First-principles data

Task: estimate the PBEsol result for Ag2MnS4Sn (No. 121) (+1% biaxial strain in the (001) plane).
Answer: max. atomic spin moment ms 4.096 Bohr magnetons, E_strained − E_unstrained 0.636 meV per atom and direction-averaged in-plane stress σip (positive for tension) 0.487 GPa

Q: What does r²SCAN give for EuPbS2 (No. 166) (-3% biaxial strain in the (0001) plane)?
A: The max. atomic spin moment ms is 6.526 Bohr magnetons.

Q: What does r²SCAN give for K2Fe4O7 (P-31m)?
A: The max. atomic spin moment ms is 4.050 Bohr magnetons.

Q: What does PBE+U give for Cr2InMn3O9 (No. 185)?
A: The max. atomic spin moment ms is 3.920 Bohr magnetons.

Task: estimate the r²SCAN result for AlF7Na2Ni (No. 74).
Answer: max. atomic spin moment ms 1.770 Bohr magnetons
Measurements on AlF7Na2Ni (phase not stated) find an ordered moment of 1.1 μB (for Ni, 4.2 K, neutron diffraction).

Task: estimate the r²SCAN result for FeO6Pb2Ta (No. 225) (+3% uniaxial strain along [111]) (remark: not the ground state).
Answer: max. atomic spin moment ms 3.972 Bohr magnetons, E_strained − E_unstrained 8.138 meV per atom and axial stress under uniaxial loading (tensile positive) 6.707 GPa
Experimentally, unstrained FeO6Pb2Ta (alloy, R3m) has an ordered moment of 3.08 μB (for Fe, 10 K, neutron powder diffraction).

Q: What does rVV10 give for CuO4Sn2Zn (No. 129)?
A: The max. atomic spin moment ms is 0.106 Bohr magnetons.

Task: estimate the PBE+D3(BJ) result for AsClFeZn (No. 8) (+2.4% biaxial strain in the (001) plane).
Answer: max. atomic spin moment ms 3.186 Bohr magnetons, E_strained − E_unstrained 4.865 meV per atom and direction-averaged in-plane stress σip (positive for tension) 1.530 GPa